We ran HSE06 hybrid DFT on Mg3CdO4 (R-3m) and found that its calculated lowest direct band-gap energy E_dir is 4.027 eV.
We ran r2SCAN+D3(BJ)-ATM on chalcopyrite MgSiAs2 (I-42d) and found that its calculated lowest direct band-gap energy E_dir is 1.492 eV. Measurements on it find an optical gap of 1.83 eV (at an unstated temperature).